First-principles data

With r2SCAN meta-GGA, we obtain for Cu3SbSe4 (space group I-42m, No. 121) a lattice constant a of 5.663 Å and a lattice constant c of 11.29 Å. Experimentally, it has a = 5.654 Å.
Calculations on Cd4ZnSTe4 (space group Imm2, No. 44) with DFT (PBEsol) yield a volume of 30.9 Å³/atom.
With DFT (PBEsol), we obtain for CdSnAsSb (space group I2_12_12_1, No. 24) a formation energy of -0.02 eV/atom.
With r2SCAN meta-GGA, we obtain for the Pb_In defect (site 3 of 4) in In4Al3As2Sb5 (space group Cm, No. 8) (substituted fraction x = 1/12) a lattice constant a of 7.682 Å, a lattice constant b of 4.432 Å, a lattice constant c of 25.65 Å, a mean distance from the doped site to its 4 nearest neighbours of 2.923 Å and a change in volume per atom of 0.935 %.
With PET-MAD-S 1.6 (machine-learned potential), we obtain for AgCuIn2Te4 (space group I-42m, No. 121) an elastic constant C44 of 23.01 GPa, a highest zone-centre vibration of the computed cell of 174.1 cm⁻¹, a Poisson's ratio (Hill average) of 0.340, a longitudinal speed of sound in a polycrystal of 3.315 km/s, a transverse speed of sound in a polycrystal of 1.631 km/s and an elastic Debye temperature of 171.6 K.
Calculations on the Sb_Se defect (site 4 of 7) in Hf2Zr3Se7Te3 (space group P1, No. 1) (substituted fraction x = 1/14) with HSE06+D3(BJ) yield a substitution energy of 2.46 eV.
Calculations on Ba4MgIn (space group P4/mmm, No. 123) with r2SCAN meta-GGA yield a volume of 49.2 Å³/atom.
Calculations on a (0001)-oriented surface of Au2Ga2Sn (space group P6_3/mmc, No. 194) (t_film = 12.8 Å) with r²SCAN+SOC (remark: doubtful) yield a density of states within about 0.2 eV of the Fermi level of 0.407 states/eV per atom.
With DFT (PBEsol), we obtain for Sc5Si2As (space group Fmmm) (remark: doubtful: it relaxed to a cell whose proportions differ from the given one's by over 8%) a density of states within about 0.4 eV of the Fermi level of 1.193 states/eV per atom.
Calculations on Hf2MnO3 (space group P-62c) with PET-OMat-S (machine-learned potential) yield a bulk modulus of 179 GPa.
With r²SCAN+rVV10, we obtain for a (010)-oriented surface of YHfNi2Al4 (space group Amm2, No. 38) (t_film = 10.1 Å) a density of states within about 0.2 eV of the Fermi level of 0.458 states/eV per atom.
Calculations on a neutral S interstitial in SrS2 (space group C2/c) (24-atom cell, Sr-rich) with r2SCAN meta-GGA yield a formation energy of 3.62 eV.
With r2SCAN meta-GGA, we obtain for a neutral Y vacancy in LaYInGa (space group P4mm) (32-atom cell) a mean outward shift of the defect site's first shell of neighbours of -0.146 Å and a largest shift of a host atom of 0.797 Å.
Calculations on the V_Fe^0 defect in Fe2Al3 (space group I4/mmm, No. 139) (25-atom supercell) with DFT-LDA yield a density of states within about 0.4 eV of the Fermi level of 0.912 states/eV per atom, a net spin moment of the cell of 0.000 μB and a largest spin moment on one atom of 0.000 μB.
Calculations on a (111)-oriented surface of NpH2 (space group Fm-3m, No. 225) (t_film = 8.9 Å) with DFT (PBEsol) (remark: not the ground state) yield a magnetic moment of 1.34 μB/atom.
With r2SCAN meta-GGA, we obtain for the Si_Ge defect (9-fold site) in CuCo2Ge2 (space group P2/c, No. 13) (substituted fraction x = 1/12) a density of states within about 0.4 eV of the Fermi level of 0.453 states/eV per atom, a spin polarisation near the Fermi level of -3.41 %, a net spin moment of the cell of 5.168 μB and a largest spin moment on one atom of 0.748 μB.
Calculations on the Ga_Al defect (12-fold site) in Y2PdCuAl4 (space group Amm2, No. 38) (substituted fraction x = 1/16) with MACE-MPA-0 (machine-learned potential) yield a substitution energy of -0.09 eV.
Calculations on the In_Ga defect in NiGa4Al (space group I4/mcm, No. 140) (substituted fraction x = 1/16) with DFT-LDA (remark: doubtful: it includes the strain energy of another functional's geometry) yield a substitution energy of 0.42 eV.
With MACE-MPA-0 (machine-learned potential), we obtain for Hg4Ag5 (space group I4/mmm) a volume of 20.1 Å³/atom.
Calculations on the Ba_i^0 defect in KBaSb (space group P31m, No. 157) (27-atom supercell, referenced to the pure elements) with DFT-LDA (remark: doubtful: it includes the strain energy of another functional's geometry) yield a formation energy of 0.95 eV.
With rVV10, we obtain for the Mo_V defect (site 1 of 2) in VSb2Se4 (space group P-1, No. 2) (substituted fraction x = 1/4) a lattice constant a of 3.991 Å, a lattice constant b of 6.888 Å, a lattice constant c of 14.29 Å, a mean distance from the doped site to its 6 nearest neighbours of 2.644 Å and a change in volume per atom of -0.495 %.
With rVV10, we obtain for InSbS (space group C2/m, No. 12) a bulk modulus of 20 GPa.
Calculations on a (100)-oriented surface of TaPd (space group P4/nmm, No. 129) (t_film = 4.9 Å) with r²SCAN+SOC yield a surface energy of 2.67 J/m2.
Calculations on the V_Co^0 defect in Mg4Co (space group I4/m, No. 87) (60-atom supercell) with r2SCAN meta-GGA yield a mean outward shift of the defect site's first shell of neighbours of 0.006 Å and a largest shift of a host atom of 0.049 Å.